Simulation summary

- monoclinic C5H4N2O2 [P21/m], at 2 GPa: r2SCAN+D3(BJ) frequency of the lowest Γ-point optical mode (negative values denote imaginary frequencies) 58.36 cm⁻¹
- SnGeSi4 [P3m1]: HSE03 theoretical direct band gap 0.704 eV
- trigonal AlBiO3 [P-3m1]: AM05 theoretical direct band gap 1.575 eV
- triclinic Na2MgZrSeS3 [P1]: DFT-PBEsol V/N 20.5 A^3/atom
- hexagonal Mn5Pt [P-62m]: DFT-HSE06 theoretical energy band gap 0.00 eV
- Au2SnBi [R-3m]: DFT-PBEsol formation enthalpy -0.08 eV per atom
- Mn2AlB2 MAB phase, +2.4% biaxial strain in the (100) plane, other dimensions held: DFT-PBEsol mean distance to the closest neighbouring atom 2.013 Å, d_min(Al–first shell) 2.317 Å, distance from Al to its farthest first-shell neighbor 2.317 Å
- tetragonal Li2InICl2 [I-42m]: DFT-PBEsol C11 20.13 GPa, C12 25.17 GPa, C13 18.01 GPa, C33 28.88 GPa, C44 -29.60 GPa
- trigonal Cs6OTe2 [P-3m1], at 0.5 GPa: DFT-HSE06 V/N 42.1 A^3/atom
- triclinic P4SeO7 [P-1]: TASK (remark: doubtful) hole conductivity effective mass (directional harmonic mean) 2.005 m₀
- monoclinic Ba2Mg2Sb3 [C2/m]: rMS-RPBEl (remark: doubtful) electron effective mass m* 0.45 m₀
- monoclinic PtAgCu2 [P2/m]: DFT-r2SCAN density of electronic states g(E) within roughly 0.2 eV on either side of the Fermi level 0.312 states/eV per atom, mean magnitude of the group velocity on the Fermi surface 7.920 10⁵ m/s
- monoclinic ordered Sr1.5Ca1.5Pb5 [C2]: DFT-PBEsol theoretical energy band gap 0.00 eV
- tetragonal LiBGeO4 [I-4], +0.5% biaxial strain in the (110) plane: DFT-PBEsol V/N 10.1 A^3/atom; vs experimental value: unstrained LiBGeO4 (I-4): volume 9.99 Å³/atom (diffraction)
- monoclinic ordered ZrPtSn0.25Ge0.25Si0.5 [Pm], -2.4% uniaxial strain along [001]: DFT-PBEsol hole conductivity effective mass (directional harmonic mean) 0.443 m₀, E_strained − E_unstrained 6.622 meV per atom, uniaxial stress (tension positive) -4.530 GPa
- rhombohedral O [R-3m], at 1.5 GPa: DFT (LDA) V/N 12.9 A^3/atom